We ran PBEsol on BaLa2Co (P-3m1) and found that its lattice constant a is 4.058 Å, its cell parameter along the c axis is 9.645 Å, its D_calc is 5.723 g/cc, its mean nearest-neighbour distance is 3.070 Å and its mean nearest-neighbour (NN) distance of cobalt for a coordination number of 6 is 2.740 Å.

We ran PET-OMat-S (machine-learned potential) on La6Co2Pd (P-31m, #162) and found that its minimum optical phonon frequency ω_min at the Γ point (imaginary modes negative) is 32.45 cm^-1.

When the CuGe2As3 (010) surface (Imm2, #44) (17.7 Å slab) is calculated with r²SCAN+SOC, the vacuum work function is 4.69 eV.

We ran r²SCAN+D3(BJ) on a neutral As vacancy (5-fold site) in Ca2Cu4GeAs3 (P-4m2) (30-atom cell) and found that its density of electronic states g(E) within roughly 0.4 eV on either side of the Fermi level is 0.288 states/eV per atom.

We ran r2SCAN on Ru substituting for Ti in 1T-TiS2 (P-3m1) (1 in 9) (remark: doubtful: it includes the strain energy of another functional's geometry) and found that its substitution energy is 3.81 eV.

When Zr3Co8Zn (Cm) is calculated with PBEsol (remark: doubtful: it relaxed to a cell whose proportions differ from the given one's by over 8%), the density of electronic states g(E) within roughly 0.4 eV on either side of the Fermi level is 1.339 states/eV per atom, the near-E_F spin polarization is -5.58 % and the maximum spin magnetic moment on a single atom is 0.189 μB.

When ordered CdS0.75Te0.25 (Cm, #8) is calculated with PBEsol, the reflectance at 589 nm is 23.88 %, the n(589 nm) is 2.873, the Im(ñ) at 589 nm is 0.310, the n(193 nm) is 1.840 and the Im(ñ) at 193 nm is 1.685.

When the CsInBr3 (010) surface (P-1, #2) (15.0 Å slab) is calculated with HISS, the ionization potential is 6.72 eV.

We ran r2SCAN on Pd substituting for Ni in SrNi2Zn3 (P6/mmm) (1 in 12) and found that its density of electronic states g(E) within roughly 0.4 eV on either side of the Fermi level is 0.476 states/eV per atom.

We ran PBEsol on PdPtGe (P4/nmm) and found that its cell volume per atom is 15.6 Å³ per atom.

We ran r²SCAN+D4 on a neutral Ba vacancy (16-fold site) in Ba5Al6 (P-6m2) (33-atom cell) and found that its density of electronic states g(E) within roughly 0.4 eV on either side of the Fermi level is 0.690 states/eV per atom.

When Zr3Al2 (P42/mnm) is calculated with PBEsol, the cell volume per atom is 19.9 Å³ per atom.

We ran PBEsol on Cd substituting for Sc in orthorhombic LaScO3 (Pnma) (1 in 8) and found that its calculated widest gap in the density of states around E_F is 3.569 eV and its calculated HOMO-LUMO gap is 0.000 eV. In the lab, undoped LaScO3 (Pnma) shows a band gap of 6.0 eV (onset of optical conductivity).

When Ta4Nb4HfTiC10 (P2/m) is calculated with PBEsol, the enthalpy of formation is -0.73 eV per atom.

When Mn3CoP4 (Pm, #6) is calculated with PBEsol, the cell volume per atom is 11.1 Å³ per atom.

We ran PET-OMat-S (machine-learned potential) on LaPt3Sb (I4mm, #107) and found that its enthalpy of formation is -0.80 eV per atom.

When the SrYAgSSe2 (110) surface (Cmcm, #63) (3.9 Å slab) is calculated with HSE06, the calculated energy gap is 2.05 eV.

When Pb substituting for Te (PbTe) (6-fold site) in Te4O9 (R-3, #148) (1 out of 8) is calculated with PBE0, the calculated widest gap in the density of states around E_F is 2.052 eV, the calculated HOMO-LUMO gap is 0.904 eV, the M_tot per cell is 1.987 μB and the maximum spin magnetic moment on a single atom is 0.217 μB.

When ScInS3 (Cmc2_1, #36) is calculated with LDA, the cell volume per atom is 22.0 Å³ per atom.

When LaRhGa4Si2 (P4/mmm, #123) is calculated with PBEsol, the enthalpy of formation is -0.54 eV per atom.

When Si substituting for Ga (SiGa) in Ca2Mg3Ga (R-3m, #166) (25% Si doping) is calculated with r²SCAN+SOC, the density of electronic states g(E) within roughly 0.4 eV on either side of the Fermi level is 0.566 states/eV per atom.

We ran rVV10 on CuNb2Se6 (C2/m, #12) and found that its bulk elastic modulus is 40 GPa.

When the Ga6SbAs5 (10-10) surface (P31m, #157) (6.1 Å slab) is calculated with PBEsol, the γ_surf is 0.62 J m-2.

We ran PBEsol+DMFT on the Ba3CrN3 (0001) surface (P6_3/m, #176) (8.1 Å slab) and found that its maximum PM-phase persistent d-shell moment is 0.156 μB, its largest instantaneous d-shell moment m_inst is 1.677 μB and its effective mass enhancement is 1.024.

When MgCo2AsP (Fmm2, #42) is calculated with LDA (VWN), the density of electronic states g(E) within roughly 0.4 eV on either side of the Fermi level is 0.627 states/eV per atom.

We ran PBEsol on Na2Li3SbO5 (Cm, #8) and found that its enthalpy of formation is -1.76 eV per atom.

When the BaAgInP2 (001) surface (C2/m, #12) (9.1 Å slab) is calculated with r²SCAN+D4, the ionization potential is 3.00 eV.

We ran HSE06 on the MgYPd (001) surface (Pnma, #62) (4.3 Å slab) (remark: doubtful) and found that its density of electronic states g(E) within roughly 0.2 eV on either side of the Fermi level is 0.395 states/eV per atom.

When WPt3Cu2 (P4/mmm, #123) is calculated with LDA (VWN), the density of electronic states g(E) within roughly 0.4 eV on either side of the Fermi level is 0.624 states/eV per atom.

When the Cu2ZnBr4 (101) surface (I-42m, #121) (14.9 Å slab) is calculated with LDA (remark: doubtful: it includes the strain energy of another functional's geometry), the γ_surf is 0.24 J m-2.

When ordered CrTi2Ta0.5Nb0.5N4 (C2/m, #12) is calculated with SevenNet-0 (machine-learned potential), the cell volume per atom is 9.8 Å³ per atom.

We ran HSE06+D3(BJ) on a 2D sheet of ordered W0.4Mo0.6S0.8Se1.2 (Cm, #8) (1-layer) (remark: doubtful: it includes the strain energy of another functional's geometry) and found that its enthalpy of formation is -0.68 eV per atom.